Relaxed structures from a DFT study of B on O's site in La2O3 (Ia-3)

They can include metastable forms and reference structures, such as a clean host or a free molecule. Learned potentials proposed many of the starting structures, and made any amorphous part.

A periodic cell (BLa64O95, charge -3), relaxed in r2SCAN:
160
Lattice="-11.3787 -11.3787 0 -11.3787 0 -11.3787 0 -11.3787 -11.3787" pbc="T T T"
O -12.929 -12.836 -21.646
O -15.925 -15.477 -21.281
O -18.542 -18.233 -21.197
La -14.563 -17.063 -19.909
La -13.916 -11.395 -19.943
La -17.082 -14.216 -19.578
La -11.36 -8.554 -19.564
O -9.887 -10.251 -18.898
O -18.523 -15.89 -18.658
O -15.643 -12.53 -18.655
O -18.093 -21.324 -18.62
O -12.623 -13.031 -18.605
O -15.891 -18.666 -18.532
O -21.111 -18.461 -18.382
O -13.071 -9.946 -18.348
O -15.483 -15.606 -18.244
La -8.473 -8.766 -17.209
La -14.22 -19.585 -17.065
La -17.067 -17.076 -17.072
La -11.377 -17.055 -17.067
La -19.919 -14.578 -17.062
La -14.219 -13.892 -17.082
La -17.062 -11.383 -17.053
La -11.336 -11.331 -17.132
La -11.277 -5.882 -16.942
O -15.438 -21.313 -15.914
O -18.533 -18.502 -15.9
O -12.964 -15.623 -15.923
O -9.781 -12.852 -15.914
O -15.493 -9.924 -15.884
B -10.35 -9.448 -15.793
O -12.514 -18.657 -15.608
O -18.217 -15.492 -15.607
O -15.927 -12.966 -15.605
O -15.565 -18.234 -15.489
O -9.912 -15.915 -15.48
O -12.883 -12.611 -15.503
O -7.054 -10.271 -15.498
O -12.717 -7.117 -15.451
O -21.263 -15.91 -15.45
La -17.07 -19.936 -14.576
La -11.37 -14.18 -14.569
La -8.909 -11.242 -14.3
La -19.598 -17.168 -14.238
La -13.879 -17.067 -14.231
La -14.497 -11.375 -14.237
La -3.162 -11.391 -14.222
La -13.953 -5.622 -14.199
La -11.372 -19.917 -13.895
La -17.059 -14.253 -13.904
La -5.723 -14.187 -13.883
La -11.445 -8.451 -13.791
O -12.825 -21.606 -12.977
O -9.912 -18.232 -12.98
O -15.592 -15.932 -12.959
O -18.517 -12.561 -12.983
O -21.574 -12.966 -12.853
O -7.156 -12.515 -12.942
O -4.509 -9.799 -12.851
O -12.541 -15.477 -12.847
O -10.26 -12.946 -12.837
O -12.927 -10.231 -12.85
O -15.933 -9.8 -12.834
O -6.827 -7.315 -12.821
O -9.913 -6.741 -12.828
O -12.554 -4.041 -12.812
O -12.961 -18.536 -12.551
O -18.626 -15.642 -12.534
O -7.312 -15.59 -12.533
O -15.46 -12.862 -12.546
O -4.116 -12.82 -12.519
O -9.836 -9.888 -12.412
O -13.092 -7.039 -12.422
La -8.536 -19.587 -11.377
La -11.374 -17.066 -11.39
La -5.71 -17.05 -11.368
La -14.217 -14.569 -11.369
La -19.9 -13.933 -11.399
La -8.562 -13.845 -11.405
La -22.727 -11.377 -11.37
La -17.047 -11.402 -11.395
La -11.398 -11.369 -11.379
La -5.717 -11.352 -11.396
La -14.254 -8.857 -11.352
La -2.835 -8.873 -11.385
La -8.558 -8.192 -11.361
La -5.676 -5.716 -11.378
La -14.239 -3.145 -11.36
La -11.408 -5.658 -11.34
O -9.823 -15.575 -10.255
O -18.639 -9.931 -10.267
O -12.988 -12.865 -10.182
O -7.272 -9.902 -10.193
O -4.079 -7.17 -10.196
O -15.528 -7.139 -10.195
O -9.781 -4.231 -10.199
O -10.236 -18.648 -9.964
O -18.189 -13.025 -9.951
O -1.16 -9.794 -9.956
O -15.884 -15.524 -9.905
O -6.857 -12.949 -9.912
O -12.559 -9.785 -9.877
O -10.236 -7.26 -9.871
O -12.835 -15.939 -9.788
O -9.925 -12.542 -9.766
O -15.609 -10.237 -9.791
O -4.241 -10.215 -9.816
O -7.133 -6.843 -9.766
O -12.86 -4.489 -9.753
O -9.886 -1.201 -9.843
La -17.079 -8.544 -8.861
La -11.368 -2.826 -8.857
La -11.377 -14.247 -8.84
La -5.669 -8.539 -8.843
La -8.858 -17.037 -8.567
La -19.541 -11.416 -8.56
La -13.898 -11.389 -8.52
La -8.205 -11.378 -8.531
La -8.858 -5.69 -8.523
La -3.133 -5.73 -8.491
La -11.384 -8.536 -8.195
La -5.669 -2.885 -8.204
O -15.574 -12.599 -7.285
O -9.913 -10.219 -7.269
O -12.839 -6.844 -7.277
O -7.137 -4.559 -7.267
O -1.436 -6.859 -7.19
O -10.212 -15.487 -7.134
O -12.52 -12.958 -7.142
O -6.85 -9.789 -7.14
O -4.492 -7.306 -7.123
O -10.206 -4.103 -7.146
O -7.245 -1.524 -6.855
O -7.29 -12.837 -6.84
O -12.957 -9.922 -6.832
O -9.791 -7.153 -6.831
O -4.088 -4.262 -6.836
La -14.186 -13.931 -5.682
La -11.375 -11.387 -5.685
La -8.535 -8.869 -5.683
La -5.671 -5.722 -5.678
La -8.525 -3.167 -5.678
La -5.677 -0.035 -5.692
La -2.744 -8.256 -5.613
O -9.786 -12.843 -4.534
O -7.29 -7.161 -4.53
O -1.543 -4.205 -4.515
O -10.219 -9.801 -4.223
O -6.84 -4.112 -4.219
O -4.485 -1.629 -4.211
O -12.823 -12.537 -4.102
O -7.161 -10.222 -4.101
O -4.281 -6.844 -4.065
La -11.367 -14.243 -3.178
La -5.689 -8.539 -3.162
La -8.857 -11.394 -2.845
La -8.202 -5.685 -2.846
O -6.85 -7.259 -1.461
O -4.288 -4.465 -1.546
O -9.778 -9.916 -1.177

A periodic cell (BLa64O95, charge -1), relaxed in r2SCAN with forces of up to 0.14 eV/Å left:
160
Lattice="-11.3787 -11.3787 0 -11.3787 0 -11.3787 0 -11.3787 -11.3787" pbc="T T T"
O -12.919 -12.874 -21.663
O -15.897 -15.494 -21.319
O -18.497 -18.228 -21.234
La -13.953 -11.427 -20.012
La -14.553 -17.067 -19.901
La -17.061 -14.23 -19.599
La -11.391 -8.523 -19.553
O -18.493 -15.894 -18.661
O -15.637 -12.557 -18.662
O -9.933 -10.236 -18.636
O -18.239 -21.174 -18.528
O -15.909 -18.655 -18.518
O -20.944 -18.478 -18.452
O -12.581 -12.939 -18.535
O -13.173 -9.985 -18.466
O -15.475 -15.608 -18.234
La -14.234 -19.582 -17.055
La -17.069 -17.062 -17.062
La -11.382 -17.05 -17.053
La -19.898 -14.563 -17.077
La -14.232 -13.882 -17.073
La -17.057 -11.38 -17.068
La -5.732 -11.364 -17.061
La -11.541 -11.214 -17.088
La -8.631 -8.744 -17.092
La -11.234 -5.84 -17.072
B -11.479 -8.493 -16.179
O -15.519 -21.294 -15.912
O -18.639 -18.524 -15.927
O -12.963 -15.596 -15.916
O -9.811 -12.717 -15.873
O -15.496 -9.926 -15.902
O -12.541 -18.64 -15.607
O -18.217 -15.488 -15.596
O -15.916 -12.957 -15.598
O -15.607 -18.231 -15.472
O -21.26 -15.912 -15.485
O -9.916 -15.86 -15.474
O -12.876 -12.553 -15.491
O -7.248 -10.201 -15.474
O -12.389 -7.408 -15.528
La -17.099 -19.913 -14.566
La -11.395 -14.178 -14.564
La -19.605 -17.094 -14.217
La -13.9 -17.049 -14.228
La -14.521 -11.353 -14.219
La -8.816 -11.435 -14.161
La -3.183 -11.381 -14.232
La -13.848 -5.718 -14.241
La -11.378 -19.907 -13.911
La -17.068 -14.218 -13.889
La -5.664 -14.246 -13.898
La -11.399 -8.535 -13.575
O -12.848 -21.589 -13.001
O -9.918 -18.22 -12.996
O -15.608 -15.905 -12.954
O -7.162 -12.555 -12.989
O -18.532 -12.532 -12.955
O -12.552 -15.457 -12.856
O -21.582 -12.976 -12.857
O -4.547 -9.806 -12.866
O -10.206 -12.973 -12.814
O -12.875 -10.289 -12.803
O -15.914 -9.776 -12.823
O -6.839 -7.282 -12.825
O -9.883 -6.781 -12.818
O -12.509 -4.117 -12.835
O -12.975 -18.523 -12.565
O -18.655 -15.603 -12.527
O -7.249 -15.615 -12.528
O -15.486 -12.833 -12.526
O -4.105 -12.845 -12.53
O -9.761 -9.943 -12.513
O -13.024 -7.119 -12.447
La -8.54 -19.583 -11.4
La -17.065 -17.052 -11.369
La -11.394 -17.072 -11.391
La -14.228 -14.546 -11.372
La -19.911 -13.89 -11.371
La -8.531 -13.918 -11.365
La -17.077 -11.38 -11.373
La -5.699 -11.367 -11.391
La -2.845 -8.854 -11.403
La -17.024 -5.722 -11.413
La -14.201 -3.189 -11.396
La -11.385 -11.426 -11.303
La -14.255 -8.892 -11.305
La -8.503 -8.18 -11.324
La -11.371 -5.648 -11.307
O -9.838 -15.582 -10.277
O -12.972 -12.852 -10.174
O -18.669 -9.912 -10.217
O -7.273 -9.918 -10.209
O -15.49 -7.165 -10.182
O -4.099 -7.15 -10.223
O -9.785 -4.205 -10.167
O -10.225 -18.649 -9.974
O -1.159 -9.789 -9.983
O -15.916 -15.472 -9.908
O -18.229 -12.959 -9.905
O -6.847 -12.963 -9.929
O -4.259 -10.213 -9.853
O -12.53 -9.809 -9.857
O -10.214 -7.271 -9.864
O -12.853 -15.91 -9.807
O -9.911 -12.574 -9.751
O -15.624 -10.231 -9.754
O -7.143 -6.839 -9.763
O -9.915 -1.142 -9.802
O -12.838 -4.498 -9.748
La -11.387 -14.264 -8.829
La -17.099 -8.533 -8.841
La -5.662 -8.531 -8.847
La -11.372 -2.8 -8.829
La -8.802 -17.023 -8.627
La -19.6 -11.363 -8.515
La -13.906 -11.389 -8.487
La -8.197 -11.385 -8.525
La -8.854 -5.671 -8.49
La -3.167 -5.698 -8.512
La -11.379 -8.532 -8.172
La -5.694 -2.841 -8.188
O -9.912 -10.222 -7.268
O -12.844 -6.844 -7.258
O -1.44 -6.798 -7.306
O -10.171 -15.491 -7.168
O -15.615 -12.541 -7.241
O -6.849 -9.793 -7.151
O -4.527 -7.275 -7.156
O -7.157 -4.513 -7.239
O -12.549 -12.974 -7.131
O -10.213 -4.084 -7.122
O -7.272 -12.841 -6.856
O -12.967 -9.921 -6.812
O -9.793 -7.141 -6.816
O -4.112 -4.222 -6.837
O -7.28 -1.459 -6.84
La -14.215 -13.924 -5.664
La -11.376 -11.392 -5.68
La -8.527 -8.866 -5.683
La -2.739 -8.304 -5.686
La -5.657 -5.705 -5.681
La -8.547 -3.13 -5.666
O -9.79 -12.848 -4.544
O -7.262 -7.148 -4.535
O -1.559 -4.268 -4.527
O -10.222 -9.798 -4.235
O -6.852 -4.092 -4.219
O -4.538 -1.586 -4.216
O -12.843 -12.556 -4.097
O -7.156 -10.219 -4.109
O -4.183 -6.863 -4.094
La -11.365 -14.258 -3.194
La -5.67 -8.535 -3.186
La -8.861 -11.388 -2.854
La -8.2 -5.683 -2.853
O -4.182 -4.543 -1.631
O -6.846 -7.269 -1.491
O -9.788 -9.914 -1.189
La -11.373 -11.37 -0.023

A periodic cell (BLa64O95, charge +1, atomic moments summing to 1 μB), relaxed in r2SCAN with forces of up to 0.44 eV/Å left:
160
Lattice="-11.3787 -11.3787 0 -11.3787 0 -11.3787 0 -11.3787 -11.3787" pbc="T T T"
O -12.935 -12.866 -21.643
O -15.896 -15.494 -21.323
O -18.505 -18.23 -21.222
La -13.944 -11.415 -20.001
La -14.55 -17.071 -19.905
La -17.058 -14.231 -19.607
La -11.388 -8.535 -19.589
O -18.505 -15.897 -18.666
O -15.623 -12.556 -18.665
O -9.935 -10.224 -18.622
O -18.251 -21.147 -18.526
O -15.912 -18.653 -18.526
O -12.551 -12.936 -18.53
O -21.024 -18.474 -18.394
O -13.119 -9.968 -18.41
O -15.475 -15.606 -18.236
La -14.234 -19.584 -17.059
La -22.645 -17.073 -17.146
La -17.06 -17.058 -17.068
La -11.384 -17.051 -17.055
La -19.884 -14.551 -17.076
La -14.242 -13.889 -17.071
La -17.072 -11.393 -17.072
La -5.726 -11.375 -17.06
La -11.509 -11.335 -17.131
La -8.542 -8.765 -17.142
B -11.474 -8.501 -16.168
O -15.534 -21.295 -15.911
O -18.654 -18.519 -15.935
O -12.967 -15.589 -15.911
O -9.82 -12.702 -15.895
O -15.488 -9.928 -15.922
O -12.546 -18.638 -15.61
O -18.223 -15.484 -15.601
O -15.911 -12.962 -15.6
O -12.304 -7.525 -15.629
O -15.615 -18.233 -15.472
O -21.278 -15.928 -15.51
O -9.916 -15.85 -15.474
O -12.864 -12.528 -15.501
O -7.288 -10.182 -15.494
La -17.097 -19.908 -14.563
La -11.401 -14.194 -14.556
La -19.591 -17.074 -14.223
La -13.9 -17.054 -14.226
La -14.544 -11.372 -14.215
La -3.181 -11.378 -14.234
La -13.876 -5.69 -14.214
La -8.801 -11.458 -14.148
La -11.38 -19.908 -13.916
La -17.069 -14.22 -13.89
La -5.662 -14.246 -13.903
La -11.38 -8.542 -13.52
O -12.851 -21.589 -12.997
O -9.914 -18.223 -12.99
O -15.607 -15.902 -12.954
O -7.155 -12.557 -12.996
O -18.531 -12.536 -12.956
O -21.59 -12.982 -12.857
O -4.551 -9.803 -12.865
O -9.896 -6.806 -12.855
O -12.546 -15.46 -12.85
O -10.193 -12.98 -12.821
O -12.855 -10.274 -12.843
O -15.91 -9.79 -12.834
O -6.844 -7.267 -12.836
O -12.527 -4.125 -12.847
O -12.97 -18.523 -12.559
O -18.658 -15.604 -12.538
O -7.243 -15.615 -12.536
O -15.484 -12.836 -12.533
O -4.105 -12.849 -12.539
O -9.758 -9.943 -12.535
O -12.987 -7.146 -12.493
La -8.539 -19.59 -11.406
La -17.061 -17.051 -11.375
La -11.387 -17.076 -11.395
La -14.229 -14.55 -11.376
La -19.91 -13.89 -11.378
La -8.523 -13.93 -11.36
La -17.08 -11.384 -11.375
La -5.686 -11.374 -11.386
La -2.845 -8.852 -11.408
La -17.038 -5.72 -11.405
La -14.206 -3.177 -11.387
La -11.384 -11.441 -11.305
La -14.264 -8.901 -11.314
La -8.487 -8.175 -11.327
La -11.364 -5.638 -11.31
O -9.819 -15.595 -10.259
O -12.965 -12.854 -10.186
O -18.664 -9.915 -10.216
O -7.269 -9.917 -10.217
O -15.483 -7.166 -10.201
O -4.102 -7.149 -10.22
O -9.788 -4.21 -10.183
O -10.222 -18.66 -9.955
O -1.157 -9.787 -9.966
O -15.911 -15.478 -9.905
O -18.232 -12.959 -9.906
O -6.846 -12.964 -9.931
O -12.528 -9.812 -9.884
O -10.217 -7.271 -9.889
O -12.847 -15.919 -9.797
O -9.91 -12.574 -9.765
O -15.617 -10.229 -9.765
O -4.247 -10.216 -9.841
O -7.146 -6.842 -9.772
O -12.835 -4.503 -9.766
O -9.916 -1.141 -9.803
La -17.084 -8.53 -8.857
La -5.678 -8.539 -8.865
La -11.389 -14.249 -8.85
La -11.363 -2.815 -8.849
La -8.806 -17.037 -8.621
La -19.601 -11.373 -8.535
La -13.905 -11.388 -8.493
La -8.2 -11.383 -8.528
La -8.857 -5.676 -8.496
La -3.169 -5.688 -8.535
La -11.379 -8.534 -8.182
La -5.694 -2.839 -8.193
O -9.912 -10.225 -7.27
O -12.844 -6.845 -7.261
O -1.449 -6.842 -7.267
O -10.196 -15.485 -7.164
O -15.618 -12.535 -7.238
O -6.842 -9.798 -7.155
O -4.532 -7.285 -7.155
O -7.155 -4.516 -7.241
O -12.552 -12.983 -7.137
O -10.212 -4.081 -7.132
O -7.269 -12.846 -6.86
O -12.967 -9.924 -6.823
O -9.794 -7.141 -6.826
O -4.107 -4.229 -6.848
O -7.283 -1.451 -6.849
La -2.877 -8.287 -5.767
La -14.226 -13.914 -5.675
La -11.375 -11.39 -5.682
La -8.528 -8.865 -5.688
La -5.675 -5.682 -5.68
La -8.544 -3.137 -5.679
O -9.789 -12.856 -4.539
O -7.249 -7.145 -4.534
O -1.556 -4.311 -4.546
O -10.218 -9.802 -4.237
O -6.849 -4.091 -4.225
O -4.545 -1.583 -4.224
O -12.845 -12.576 -4.098
O -7.149 -10.216 -4.107
O -4.142 -6.878 -4.123
La -11.36 -14.245 -3.188
La -5.677 -8.536 -3.184
La -8.861 -11.384 -2.854
La -8.205 -5.685 -2.853
O -4.175 -4.56 -1.643
O -6.841 -7.273 -1.49
O -9.792 -9.918 -1.185
La -11.378 -11.372 -0.03

A periodic cell (BLa64O95, charge +3), relaxed in r2SCAN with forces of up to 0.12 eV/Å left:
160
Lattice="-11.3787 -11.3787 0 -11.3787 0 -11.3787 0 -11.3787 -11.3787" pbc="T T T"
O -12.992 -12.843 -21.577
O -15.925 -15.492 -21.307
O -18.531 -18.216 -21.184
La -14.566 -17.058 -19.918
La -13.943 -11.373 -19.937
La -17.108 -14.219 -19.618
La -11.391 -8.52 -19.586
O -18.532 -15.902 -18.655
O -15.641 -12.552 -18.656
O -18.206 -21.127 -18.542
O -15.934 -18.624 -18.538
O -12.593 -13.015 -18.478
O -9.874 -10.173 -18.526
O -21.165 -18.517 -18.231
O -15.473 -15.579 -18.228
O -12.921 -9.976 -18.238
La -11.319 -11.499 -17.269
La -19.756 -20.132 -17.204
La -14.254 -19.58 -17.071
La -11.411 -17.054 -17.086
La -17.071 -17.038 -17.058
La -19.933 -14.537 -17.075
La -14.325 -13.939 -17.114
O -15.551 -21.287 -15.908
O -18.65 -18.494 -15.929
O -12.966 -15.487 -15.878
O -9.792 -12.835 -15.918
O -15.56 -9.929 -15.931
O -12.572 -18.614 -15.619
O -18.246 -15.465 -15.6
O -15.929 -12.987 -15.606
O -12.452 -7.277 -15.613
O -15.627 -18.221 -15.476
O -21.313 -15.901 -15.494
O -9.929 -15.913 -15.474
O -7.336 -10.148 -15.525
O -12.666 -12.168 -15.16
B -12.086 -11.021 -14.61
La -17.092 -19.895 -14.542
La -11.322 -14.3 -14.505
La -13.916 -17.056 -14.217
La -19.59 -17.029 -14.224
La -8.832 -11.464 -14.172
La -14.881 -11.406 -14.208
La -3.19 -11.368 -14.226
La -13.907 -5.677 -14.242
La -11.405 -19.901 -13.904
La -17.129 -14.257 -13.856
La -5.682 -14.238 -13.911
La -11.35 -8.373 -13.863
O -12.649 -10.532 -13.433
O -12.866 -21.586 -12.96
O -9.934 -18.223 -12.96
O -15.621 -15.904 -12.951
O -7.169 -12.549 -12.984
O -9.91 -6.796 -12.953
O -18.562 -12.523 -12.946
O -12.529 -15.482 -12.839
O -21.632 -12.962 -12.826
O -10.196 -12.988 -12.826
O -15.913 -9.788 -12.833
O -4.563 -9.789 -12.849
O -6.863 -7.25 -12.848
O -12.558 -4.138 -12.841
O -4.117 -12.842 -12.55
O -9.791 -9.888 -12.625
O -12.933 -7.266 -12.58
O -12.992 -18.518 -12.547
O -18.682 -15.588 -12.523
O -7.271 -15.612 -12.546
O -15.573 -12.852 -12.492
La -8.561 -19.581 -11.385
La -11.399 -17.084 -11.367
La -14.235 -14.555 -11.371
La -19.955 -13.883 -11.373
La -8.516 -13.937 -11.359
La -5.693 -11.373 -11.38
La -0.031 -11.363 -11.377
La -2.867 -8.849 -11.386
La -8.521 -8.193 -11.375
La -5.698 -5.687 -11.357
La -14.24 -3.169 -11.388
La -17.14 -11.386 -11.329
La -11.314 -11.416 -11.327
La -14.302 -8.831 -11.333
La -11.383 -5.667 -11.349
O -12.946 -12.82 -10.254
O -9.806 -15.605 -10.221
O -18.684 -9.912 -10.191
O -7.293 -9.915 -10.235
O -15.458 -7.167 -10.245
O -4.126 -7.15 -10.209
O -9.832 -4.219 -10.212
O -12.556 -9.786 -10.028
O -10.229 -18.655 -9.908
O -15.914 -15.478 -9.909
O -18.27 -12.951 -9.896
O -6.867 -12.961 -9.929
O -1.186 -9.786 -9.905
O -10.23 -7.272 -9.923
O -12.858 -15.901 -9.787
O -9.931 -12.53 -9.819
O -15.62 -10.191 -9.805
O -4.25 -10.221 -9.796
O -7.168 -6.851 -9.788
O -12.86 -4.537 -9.8
O -9.953 -1.138 -9.739
La -11.398 -14.232 -8.863
La -17.078 -8.505 -8.879
La -5.701 -8.526 -8.855
La -11.405 -2.864 -8.872
La -8.865 -17.05 -8.551
La -19.593 -11.392 -8.537
La -13.915 -11.383 -8.543
La -8.23 -11.361 -8.546
La -8.874 -5.691 -8.528
La -3.18 -5.701 -8.525
La -11.406 -8.522 -8.219
La -5.695 -2.857 -8.205
O -15.633 -12.515 -7.276
O -9.952 -10.204 -7.3
O -1.465 -6.883 -7.272
O -12.871 -6.834 -7.279
O -7.156 -4.537 -7.274
O -10.224 -15.47 -7.167
O -12.568 -12.956 -7.173
O -6.89 -9.791 -7.162
O -10.23 -4.088 -7.151
O -4.506 -7.309 -7.136
O -7.309 -12.835 -6.88
O -12.999 -9.906 -6.889
O -9.844 -7.14 -6.854
O -4.115 -4.226 -6.853
O -7.295 -1.454 -6.849
La -11.391 -17.028 -5.718
La -14.238 -13.885 -5.694
La -11.401 -11.374 -5.698
La -5.766 -11.366 -5.734
La -8.579 -8.852 -5.697
La -2.82 -8.252 -5.676
La -5.678 -5.702 -5.701
La -8.518 -3.196 -5.696
La -5.706 -0.021 -5.683
O -9.823 -12.837 -4.531
O -7.283 -7.154 -4.54
O -1.613 -4.228 -4.529
O -10.252 -9.786 -4.238
O -6.847 -4.12 -4.23
O -4.561 -1.569 -4.237
O -12.865 -12.533 -4.114
O -7.183 -10.217 -4.113
O -4.201 -6.872 -4.115
La -11.399 -14.215 -3.174
La -5.736 -8.502 -3.204
La -8.896 -11.37 -2.845
La -8.215 -5.699 -2.85
O -4.225 -4.544 -1.604
O -6.864 -7.276 -1.472
O -9.825 -9.908 -1.16
La -5.708 -5.683 -0.024

A periodic cell (BLa64O95, charge -2, atomic moments summing to 0.6 μB), relaxed in r2SCAN:
160
Lattice="-11.3787 -11.3787 0 -11.3787 0 -11.3787 0 -11.3787 -11.3787" pbc="T T T"
O -12.936 -12.839 -21.64
O -15.924 -15.479 -21.283
O -18.538 -18.236 -21.191
La -14.563 -17.064 -19.913
La -13.922 -11.394 -19.95
La -17.081 -14.216 -19.583
La -11.358 -8.555 -19.574
O -9.877 -10.24 -18.797
O -18.52 -15.898 -18.653
O -15.638 -12.535 -18.657
O -18.118 -21.282 -18.599
O -12.61 -13.022 -18.589
O -15.907 -18.661 -18.531
O -21.093 -18.481 -18.368
O -13.044 -9.955 -18.353
O -15.484 -15.607 -18.243
La -11.358 -11.385 -17.151
La -8.447 -8.775 -17.181
La -14.222 -19.585 -17.068
La -17.053 -17.058 -17.065
La -11.376 -17.06 -17.071
La -19.916 -14.57 -17.066
La -14.226 -13.898 -17.079
La -17.061 -11.381 -17.058
La -11.29 -5.848 -16.96
O -15.449 -21.31 -15.914
O -18.571 -18.519 -15.927
O -12.963 -15.623 -15.923
O -9.774 -12.855 -15.904
O -15.486 -9.926 -15.889
B -10.44 -9.456 -15.774
O -12.522 -18.659 -15.612
O -18.214 -15.488 -15.603
O -15.919 -12.966 -15.607
O -15.576 -18.232 -15.487
O -21.261 -15.91 -15.456
O -9.914 -15.917 -15.485
O -12.864 -12.603 -15.517
O -7.086 -10.248 -15.497
O -12.711 -7.11 -15.468
La -17.061 -19.933 -14.571
La -11.372 -14.197 -14.568
La -8.899 -11.294 -14.257
La -19.584 -17.128 -14.226
La -13.879 -17.066 -14.231
La -14.497 -11.374 -14.237
La -3.163 -11.391 -14.223
La -13.949 -5.621 -14.207
La -11.371 -19.916 -13.902
La -17.053 -14.239 -13.898
La -5.716 -14.199 -13.888
La -11.459 -8.441 -13.798
O -12.827 -21.604 -12.98
O -9.913 -18.232 -12.98
O -15.591 -15.927 -12.959
O -18.518 -12.553 -12.979
O -7.162 -12.52 -12.959
O -21.571 -12.966 -12.851
O -12.916 -10.229 -12.857
O -4.512 -9.797 -12.853
O -9.905 -6.745 -12.857
O -12.537 -15.479 -12.846
O -10.25 -12.943 -12.84
O -15.926 -9.799 -12.839
O -6.831 -7.306 -12.833
O -12.552 -4.049 -12.816
O -12.96 -18.536 -12.552
O -18.628 -15.629 -12.534
O -7.309 -15.593 -12.536
O -15.457 -12.857 -12.545
O -4.118 -12.822 -12.524
O -9.819 -9.893 -12.463
O -13.058 -7.067 -12.45
La -8.536 -19.588 -11.382
La -11.374 -17.069 -11.389
La -5.71 -17.052 -11.372
La -14.214 -14.566 -11.369
La -19.897 -13.92 -11.392
La -8.559 -13.858 -11.397
La -22.734 -11.38 -11.38
La -17.048 -11.397 -11.397
La -11.395 -11.366 -11.374
La -5.715 -11.355 -11.397
La -14.249 -8.862 -11.355
La -2.832 -8.871 -11.387
La -8.551 -8.191 -11.367
La -5.673 -5.709 -11.375
La -14.239 -3.151 -11.365
La -11.399 -5.658 -11.348
O -9.819 -15.578 -10.251
O -18.642 -9.93 -10.257
O -12.977 -12.859 -10.19
O -7.276 -9.904 -10.2
O -4.081 -7.167 -10.202
O -15.518 -7.141 -10.202
O -9.783 -4.225 -10.202
O -10.233 -18.652 -9.957
O -1.151 -9.795 -9.955
O -15.883 -15.52 -9.905
O -18.193 -13.008 -9.94
O -6.856 -12.951 -9.92
O -12.551 -9.787 -9.881
O -10.231 -7.265 -9.883
O -12.833 -15.934 -9.786
O -9.922 -12.539 -9.773
O -15.606 -10.233 -9.792
O -4.243 -10.216 -9.821
O -7.135 -6.846 -9.774
O -12.858 -4.499 -9.763
O -9.892 -1.184 -9.824
La -17.072 -8.544 -8.872
La -11.372 -2.834 -8.865
La -11.374 -14.241 -8.842
La -5.669 -8.538 -8.846
La -8.857 -17.038 -8.568
La -19.544 -11.41 -8.555
La -13.895 -11.388 -8.522
La -8.204 -11.378 -8.533
La -8.857 -5.691 -8.527
La -3.134 -5.731 -8.495
La -11.382 -8.534 -8.195
La -5.668 -2.881 -8.204
O -15.581 -12.584 -7.28
O -9.913 -10.218 -7.272
O -12.844 -6.846 -7.277
O -7.138 -4.556 -7.271
O -1.421 -6.87 -7.2
O -10.21 -4.104 -7.151
O -10.214 -15.491 -7.133
O -12.523 -12.956 -7.145
O -6.849 -9.79 -7.146
O -4.487 -7.308 -7.128
O -7.248 -1.51 -6.855
O -7.286 -12.838 -6.844
O -12.959 -9.919 -6.836
O -9.791 -7.153 -6.839
O -4.085 -4.258 -6.84
La -14.19 -13.922 -5.684
La -11.374 -11.383 -5.687
La -8.534 -8.867 -5.686
La -5.67 -5.725 -5.684
La -8.524 -3.177 -5.683
La -5.678 -0.03 -5.689
La -2.748 -8.258 -5.62
O -9.786 -12.843 -4.537
O -7.287 -7.161 -4.534
O -1.54 -4.201 -4.524
O -10.217 -9.8 -4.228
O -6.839 -4.115 -4.223
O -4.497 -1.619 -4.216
O -12.826 -12.533 -4.103
O -7.159 -10.223 -4.109
O -4.275 -6.849 -4.073
La -11.368 -14.236 -3.179
La -5.689 -8.539 -3.168
La -8.855 -11.39 -2.851
La -8.203 -5.689 -2.852
O -6.851 -7.262 -1.464
O -4.285 -4.473 -1.548
O -9.781 -9.918 -1.179
